Calculated properties

According to PBEsol, LaPdAs (space group F-43m) (on the lattice of LaPdSb) has a calculated E_gap of 0.3 eV.
At the MACE-MPA-0 (machine-learned potential) level, RbKLiBi (space group P21/m) shows a shear modulus (VRH average) of 6.61 GPa, a VRH Young's modulus of 16.98 GPa, a highest phonon frequency at q = 0 for the cell used in the calculation of 415.3 cm⁻¹, an energy relative to the composition-weighted average of Rb2LiBi and K2LiBi in their Cmcm forms of 0.499 meV atom⁻¹, a Poisson's ratio ν_H in the Hill approximation of 0.284 and a longitudinal wave velocity of the polycrystalline aggregate of 2.465 km s⁻¹.
According to rMS-RPBEl, SrZn5 (space group F-43m) (remark: doubtful) has a density of states N(E) averaged over approximately E_F ± 0.2 eV of 0.421 states/eV per atom.
According to PBEsol, Ba4As2HBr (space group R-3m) (+1.5% biaxial strain in the (0001) plane) (remark: doubtful) has an average high-frequency dielectric constant of 7.222 and a polarization-averaged long-wavelength refractive index of 2.687.
At the r²SCAN level, Ta4AlSi (space group I422) shows an ab-plane electron-phonon resistivity at 300 K of 64.86 micro-ohm cm, a phonon-limited resistivity along the c axis at 300 K of 25.93 micro-ohm cm, a total EPC strength λ of 0.540 and an electron mean free path (EMFP) at 300 K of 3.415 nm.
According to PBEsol, W3IrPt2 (space group P4/mmm) (on the lattice of Nb3IrPt2) has a calculated E_gap of 0.0 eV.
At the r²SCAN+rVV10 level, ZnPbAs2 (space group I-42d) (at 2 GPa) shows an atomic volume of 25 A^3/atom.
According to PBEsol, Ru3PdAl4 (space group Im-3m) has a density of states N(E) averaged over approximately E_F ± 0.4 eV of 0.618 states/eV per atom, a shear modulus (VRH average) of 110.5 GPa, a VRH Young's modulus of 282.1 GPa, a highest phonon frequency at q = 0 for the cell used in the calculation of 353.6 cm⁻¹, an energy relative to the composition-weighted average of PdAl and RuAl in their Pm-3m forms of -52.84 meV atom⁻¹ and a Poisson's ratio ν_H in the Hill approximation of 0.276.
At the PBEsol level, Hf2RuCu (space group Fm-3m) (remark: without LO-TO splitting) shows an ω_max(Γ) of 162 cm⁻¹.
At the B3PW91 level, TiSi2C3 (space group P3m1) (-2% uniaxial strain along [0001]) shows a calculated minimum direct energy gap of 2.521 eV.
At the MS2 level, AgAuZnGeSe4 (space group I-4) shows an atomic volume of 24 A^3/atom.
In experiments on TiO2 (Pnma), the volume is 11.43 Å³/atom (diffraction). According to PET-OMat-S+D3(BJ) (machine-learned potential), TiO2 (space group Pnma) has an atomic volume of 10 A^3/atom.
According to PBEsol+D3(BJ), MgCdZnTe2Se (space group C2) (remark: doubtful: it includes the strain energy of another functional's geometry) has an E_form of -0.5 eV/atom.
At the TPSS level, Mg3Zn2Ag3 (space group P-62m) (remark: doubtful: it includes the strain energy of another functional's geometry) shows an E_form of -0.1 eV/atom.
At the HSE06 level, AlBP2 (space group Pmn21) shows a unit cell dimension a of 3.462 Å, a b-axis length of 6.320 Å, a unit cell dimension c of 5.712 Å, a D_calc of 2.650 g/cm^3, an average nearest-neighbor distance of 2.071 Å and a mean P NN distance of 2.010 Å.
According to SevenNet-0 (machine-learned potential), Zn3CoN (space group P4/mmm) (-2% uniaxial strain along [001]) (remark: without LO-TO splitting) has an ω_max(Γ) of 745 cm⁻¹.
According to PBEsol, Sc3InS (space group Pm-3m) (remark: without LO-TO splitting) has an ω_max(Γ) of 528 cm⁻¹.
At the GFN1-xTB (tight binding) level, ordered Sn0.1Si0.3Ge0.6 (space group Cm) (at 8 GPa) shows a min. optical phonon freq. at Γ (imag. as negative) of -48.76 cm⁻¹.
According to r²SCAN, Pd2Au (space group C2/c) has an atomic volume of 16 A^3/atom.
According to PBEsol, La3NAs2 (space group Immm) has an E_form of -1.3 eV/atom.
At the PBEsol level, SiCO4 (space group P1) shows an atomic volume of 12 A^3/atom.
According to BEEF-vdW, Au2Cu (space group I4/mmm) (remark: without LO-TO splitting) has an ω_max(Γ) of 173 cm⁻¹.
According to PBEsol, TiVAs (space group P4/nmm) has a min. optical phonon freq. at Γ (imag. as negative) of 104.5 cm⁻¹, an ab-plane electron-phonon resistivity at 300 K of 32.55 micro-ohm cm, a phonon-limited resistivity along the c axis at 300 K of 129.5 micro-ohm cm, a total EPC strength λ of 0.600 and an electron mean free path (EMFP) at 300 K of 6.212 nm.
According to PBEsol, ordered Si0.625Ge0.375 (space group P-43m) has a calculated E_gap of 0.4 eV.
At the HSE06 level, BaCaAs2 (space group P-6m2) shows an atomic volume of 32 A^3/atom.
At the r²SCAN+rVV10 level, Mn3V2O8 (space group P-1) (remark: doubtful) shows a directional harmonic mean hole mass ⟨1/m_h*⟩⁻¹ of 0.978 m_0.
According to rSCAN, ZrAu2Zn (space group Fm-3m) has an atomic volume of 18 A^3/atom.
At the PET-OMat-S (machine-learned potential) level, Al3Ni2 (space group Immm) (remark: without LO-TO splitting) shows an ω_max(Γ) of 368 cm⁻¹.
According to PET-OMat-S (machine-learned potential), Ba3Sb2O8 (space group R-3m) (+2.4% biaxial strain in the (0001) plane) has a min. optical phonon freq. at Γ (imag. as negative) of -78.28 cm⁻¹.
According to PBEsol, FeCu2Pt (space group P4/mmm) has a density of states N(E) averaged over approximately E_F ± 0.4 eV of 0.883 states/eV per atom, a spin polarization near the Fermi level of -69.57 %, a highest phonon frequency at q = 0 for the cell used in the calculation of 260.8 cm⁻¹ and a maximum spin magnetic moment on a single atom of 2.984 Bohr magnetons.
At the HSE06 level, Nb2AgC (space group P63/mmc) (remark: without LO-TO splitting) shows an ω_max(Γ) of 673 cm⁻¹.
According to HSE06, Nb2W5 (space group R-3m) (+1% biaxial strain in the (0001) plane, other dimensions held) (remark: doubtful: differences from other cells or methods may come from unequal k-meshes, smearings or other settings) has a min. optical phonon freq. at Γ (imag. as negative) of 142.4 cm⁻¹.